Computed values

PBE gives Sr5Sb3O12 (P-1) (uniaxial ε_[010] = +1.6%, ε_⊥ = 0) a DOS near E_F (about ±0.4 eV) of 0.099 states/eV per atom, a strain energy of 1.926 meV/atom and an applied uniaxial stress (σ > 0 for tension) of 2.860 GPa. Experimentally, unstrained NbNi3 (Pmmn) has a volume of 12.44 Å³/atom (diffraction). PBE predicts that D0a NbNi3 (biaxially strained by -2% in the (001) plane) has a cell volume per atom of 12.1 A^3/atom. PBE gives Re2Co3B3C2 (Imm2) a formation energy from the elements of 0.07 eV/atom. rev-vdW-DF2 gives SbBP2 (P3m1) a ρ_calc of 4.038 g/cm³, an average nearest-neighbor distance of 2.208 angstrom, an a of 3.367 angstrom, a unit-cell parameter c of 24.43 angstrom and a mean first-shell distance ⟨R⟩ for the P site of 2.186 angstrom. PBE+U predicts that Sr2FeNiO5 (Fmm2) has a net magnetic moment μ of 0.00 Bohr magnetons per atom. MACE-MPA-0 (machine-learned potential) gives PtCuAlAs (Pmn21) (remark: doubtful: it relaxed to a cell whose proportions differ from the given one's by over 8%) a cell volume per atom of 15.8 A^3/atom. PBE+D3(BJ) gives Mo3ReS8 (P-6m2) (at 1 GPa) a (V − V_0)/V_0 of -1.798 %. LDA predicts that HfTaC2 (P4/mmm) has a DOS near E_F (about ±0.2 eV) of 0.266 states/eV per atom. PBE predicts that TiPt3SSe7 (Pm) (under an applied pressure of 2 GPa) has a calculated band gap E_g of 0.00 eV. PBE0 gives GaAlSb2 (P-4m2) a calculated min. direct gap of 1.905 eV. When GaBO3 (R-3c) is measured, the volume is 8.53 Å³/atom (100 K, diffraction). MACE-MPA-0 (machine-learned potential) gives calcite-type GaBO3 (R-3c) a cell volume per atom of 9.0 A^3/atom. HSE06 gives K5PS4Cl2 (Amm2) a calculated band gap E_g of 3.82 eV. PBE gives Ta3Co8Al (R3m) (at 10 GPa) a DOS near E_F (about ±0.4 eV) of 1.278 states/eV per atom, a near-E_F spin polarization of -16.08 % and a largest local magnetic moment (spin contribution) of 0.381 μ_B. PBE predicts that HfZrSi2O8 (I-4m2) has a formation energy from the elements of -3.13 eV/atom. LDA gives SbTaBr8 (P2/m) (remark: doubtful) a directional harmonic mean hole mass ⟨1/m_h*⟩⁻¹ of 0.837 mₑ. PBE+D3(BJ) gives KNbCl6 (I-4m2) a one-third of the trace of the high-frequency dielectric tensor of 3.370, a static refractive index n(0) averaged over directions of 1.836 and a n_e − n_o of 0.000. r2SCAN+rVV10 gives ZrNbN2 (P4/mmm) (biaxially strained by +0.5% in the (001) plane) a DOS near E_F (about ±0.2 eV) of 0.435 states/eV per atom. LDA gives TaNbC2 (R-3m) a cell volume per atom of 10.7 A^3/atom. HSE06 predicts that Li2VNbO6 (Fm-3m) has a calculated band gap E_g of 1.75 eV. LDA predicts that AlP (R-3m) (with the lattice vectors of GaP) has a directional harmonic mean hole mass ⟨1/m_h*⟩⁻¹ of 0.234 mₑ. In the lab, unstrained YNbO4 (monoclinic fergusonite, C2/c) shows a band gap of 4.55 eV (powder, UV-vis diffuse reflectance). PBEsol gives YNbO4 (P21/c) (biaxially strained by -1.5% in the (100) plane) a calculated min. direct gap of 2.223 eV. rVV10 gives VCl3 (R-3) (biaxially strained by +1.5% in the (0001) plane) (remark: not the ground state) a lattice strain perpendicular to the (0001) planes of -0.656 %. r2SCAN+rVV10 predicts that HfPdSi (Pnma) has a calculated band gap E_g of 0.00 eV. PBEsol gives L10 CoPt (under an applied pressure of 3 GPa) a bare c-axis plasma frequency ω_p,c of 6.677 eV, a ⟨ρλ⟩ (orientational average) of 5.689 10⁻¹⁶ Ω m², a basal-plane ρλ of 5.318 10⁻¹⁶ Ω m² and a ρλ product along [001] of 6.614 10⁻¹⁶ Ω m². WC predicts that RhCuAl4 (P4/mmm) has a DOS near E_F (about ±0.2 eV) of 0.472 states/eV per atom. PBEsol predicts that IrCo (R-3m) (-2.4% (11-20) biaxial strain, out-of-plane dimension fixed) has a DOS near E_F (about ±0.4 eV) of 1.245 states/eV per atom, a largest local magnetic moment (spin contribution) of 1.290 μ_B, a strain energy of 35.02 meV/atom and a direction-averaged in-plane stress σ_ip (positive for tension) of -19.89 GPa. MACE-MPA-0 (machine-learned potential) gives SrCaZr2O6 (P4/mmm) a cell volume per atom of 14.6 A^3/atom. PBE gives Ga4Al4N7As (Pm) a calculated band gap E_g of 0.00 eV. PBE+D3 gives Al2PAs (P3m1) a calculated min. direct gap of 1.853 eV. PET-OMat-S (machine-learned potential) gives TiFe3Co2 (Cmmm) (-3% (010) biaxial strain, out-of-plane dimension fixed) a strain energy of 26.53 meV/atom and a direction-averaged in-plane stress σ_ip (positive for tension) of -12.42 GPa. vdW-DF2 predicts that Co2NiSi6 (I4/mmm) has a cell volume per atom of 14.1 A^3/atom. PET-OMat-S (machine-learned potential) predicts that LuZrPt4 (F-43m) (remark: without LO-TO splitting) has an ω_max(Γ) of 249 cm⁻¹.